Within r2SCAN, orthorhombic Ni$_4$Rh$_3$Pt [C222] is found to have a density ρ of 12.15 g/cm^3, an E$_{hull}$ (compound itself excluded from the hull) of 30 meV/atom, a cohesive energy of 5.09 eV/atom and a DOS at E$_F$ of 1.06 per eV per atom.
Within r2SCAN+U, monoclinic CoTcO$_4$ [C2/m] is found to have a maximum local magnetic moment of 2.52 Bohr magnetons, a net magnetization of 0.00 T and an E(lowest non-FM order) − E(FM) of -39 meV per magnetic atom.
Within r2SCAN+rVV10, Rb2TcI6 [Fm-3m] (element: I) is found to have a main component V$_{zz}$ of the iodine EFG tensor of 47.79 10²¹ V/m², an I quadrupolar asymmetry parameter η$_Q$ of 0.01, a magnitude of e²Qq/h for ¹²⁷I of 795.1 MHz and a frequency of the upper ¹²⁷I NQR line of 238.5 MHz.
Within r2SCAN+U, cubic NiTcF$_6$ [Pn-3] is found to have a theoretical lowest direct bandgap of 3.15 eV.
Within r2SCAN+rVV10, tetragonal BaPbBr$_4$ [I4$_1$/amd] is found to have a magnetic moment per atom of 0.00 μ_B/atom.
Within vdW-DF-cx, monoclinic ordered SnSe$_{0.5}$S$_{0.5}$ [P2$_1$/m] is found to have a density ρ of 5.78 g/cm^3 and an E$_{hull}$ (compound itself excluded from the hull) of 6 meV/atom.
tetragonal RbPb$_2$ClF$_4$ [P4mm] was studied in HSEsol, where its volume per atom equals 20.4 Å³ per atom.
Within r2SCAN, Sr2NiFeO6 [P4/mmm] is found to have a magnetic moment per atom of 0.40 μ_B/atom. When SrFe0.5Ni0.5O3 (alloy, Pm-3m) is measured, the saturation moment per atom is 0.36 μB (5 K, SQUID magnetometry).
Within r2SCAN+U, cubic vanadium(II) bromide [Fd-3m] is found to have a maximum local magnetic moment of 2.59 Bohr magnetons, a net magnetization of 0.00 T and an E(lowest non-FM order) − E(FM) of -9 meV per magnetic atom.
Within r2SCAN+U, monoclinic LiCa$_4$MnRu$_2$O$_{12}$ [P2$_1$/c] is found to have a density ρ of 4.65 g/cm^3, an E$_{hull}$ (compound itself excluded from the hull) of 5 meV/atom and a DOS at E$_F$ of 0.29 per eV per atom.
Within r2SCAN+rVV10, cubic potassium hexachlorotellurate is found to have a magnetic moment per atom of 0.00 μ_B/atom.
tetragonal cesium oxide [P4$_2$/nmc] was studied in PBE, where its magnetic moment per atom equals 0.00 μ_B/atom.